SCAN predicts that ordered Ta0.5Nb0.5C [P4/mmm, tetragonal] has a calculated band gap of 0.0 eV.
DFT-HSE06 predicts that Sc2GaAlO6 [P-6m2] (-0.8% uniaxial strain along [0001]) has a calculated band gap of 5.1 eV.
PBE0 predicts that GaAl2BN4 [Pm] has a calculated band gap of 5.6 eV.
DFT-PBEsol gives indium gallium aluminum nitride (InGa2Al3N6) [P3m1, trigonal] (sheared by +2.25% between the [1-100] and [0001] axes) a calculated band gap of 1.0 eV.
HSE06@PBE gives monoclinic hafnium(IV) oxide (uniaxial strain ∥ [100]: +3%, transverse dimensions constant) a calculated band gap of 5.7 eV. Measurements on unstrained HfO2 (monoclinic, P21/c) find a band gap of 5.7 eV.
revPBE+D3(BJ) predicts that stannite Cu2HgSiTe4 [I-42m] (remark: doubtful: the gap is so narrow that the bands may be crossed or inverted) has a calculated band gap of 0.1 eV.
DFT-PBE gives CsRbZrF6 [P-3m1] a calculated band gap of 7.0 eV.
DFT-HSE06 predicts that lanthanum yttrium aluminum oxide (LaYAl2O6) [P4/mmm, tetragonal] has a calculated band gap of 4.6 eV.
DFT-PBEsol gives copper lanthanum molybdenum oxide (CuLaMo2O8) [I-4, tetragonal] (under an applied pressure of 4 GPa) a calculated band gap of 1.0 eV.
GW (G₀W₀@PBE) gives scandium orthoniobate [P-4m2, tetragonal] (under an applied pressure of 20 GPa) a calculated band gap of 2.9 eV. Experiment gives ScNbO4 (monoclinic wolframite-type, P2/c) at ambient pressure a band gap of 4.8 eV (powder, UV-vis diffuse reflectance).
DFT-r2SCAN gives ordered Mg0.75Zn0.25S0.75Se0.25 [Pm, monoclinic] a calculated band gap of 3.2 eV.
rSCAN predicts that NbZrCSi [R3m, rhombohedral] (in the unit cell of TiNbCSi) has a calculated band gap of 0.0 eV.
rSCAN gives niobium titanium nitride (Nb2Ti3N5) [I4/mmm, tetragonal] (uniaxial strain ∥ [100]: +3%, transverse dimensions constant) a calculated band gap of 0.0 eV.
DFT-PBEsol predicts that titanium tantalum niobium carbide (TiTa3NbC5) [R3m, rhombohedral] (-2% uniaxial strain parallel to [0001]) has a calculated band gap of 0.0 eV.
PBE+D3(BJ) predicts that CaH2O2 [P-3m1] has a calculated band gap of 4.3 eV.
HSE06@PBE predicts that H4NF Ih (biaxial ε∥ = +1%, (0001) plane) has a calculated band gap of 8.1 eV.
DFT-HSE06 predicts that lanthanum titanium gallium oxide (La2TiGaO6) [P4/mmm, tetragonal] (under an applied pressure of 20 GPa) has a calculated band gap of 0.0 eV.
DFT (LDA) gives ScGaN2 [R-3m] (+3% uniaxial strain along [11-20], other dimensions held) a calculated band gap of 1.3 eV.
GW (G₀W₀@PBE) predicts that antifluorite disodium selenide (biaxial ε∥ = -1%, (110) plane) has a calculated band gap of 3.6 eV.
TPSS predicts that W2SiN [P4/mmm, tetragonal] (in the unit cell of Nb2SiN) has a calculated band gap of 0.0 eV.
DFT-PBEsol predicts that TaMoIr3Co3 [Amm2] has a calculated band gap of 0.0 eV.
DFT-PBEsol gives chromium molybdenum oxide (CrMoO6) [P4/mmm, tetragonal] (under an applied pressure of 5 GPa) a calculated band gap of 0.0 eV.
GW (G₀W₀@PBEsol) gives strontium lead zirconium oxide (SrPbZr2O6) [Pmm2, orthorhombic] (biaxial ε∥ = +1.6%, (010) plane) a calculated band gap of 4.5 eV.
GW (G₀W₀@PBE) predicts that zinc-blende BP [F-43m] (-3% biaxial strain in the (001) plane) has a calculated band gap of 1.5 eV. Experiment gives unstrained BP (adamantine, F-43m) a band gap of 2.0 eV (300 K).
DFT-PBE predicts that NiBaOSe [Cmcm, orthorhombic] (+0.5% uniaxial strain parallel to [100]) has a calculated band gap of 0.0 eV.
DFT-PBE gives the Ti-Ta-Cu compound Ti2TaCu3 [P3m1, trigonal] (under an applied pressure of 15 GPa) a calculated band gap of 0.0 eV.
PBE+D3 gives Na2BiSbO6 [R3] (-0.5% biaxial strain in the (0001) plane) a calculated band gap of 1.8 eV.
HSE06@PBE predicts that ordered Ge0.4Si0.6C [P3m1, trigonal] has a calculated band gap of 2.7 eV.
B3PW91 predicts that Hg2Cd2S3Se [P3m1] (-1.5% biaxial strain in the (11-20) plane, other dimensions held) has a calculated band gap of 0.9 eV.
DFT-PBEsol gives Hf5B4N [R-3m, rhombohedral] a calculated band gap of 0.0 eV.
DFT-PBEsol gives ordered Zr0.75Ti0.25O2 [P-4m2, tetragonal] (under an applied pressure of 5 GPa) a calculated band gap of 2.4 eV.
HSE06@PBE predicts that Mg2AsCl [P3m1, trigonal] (biaxial ε∥ = +2.4%, (0001) plane) has a calculated band gap of 2.1 eV.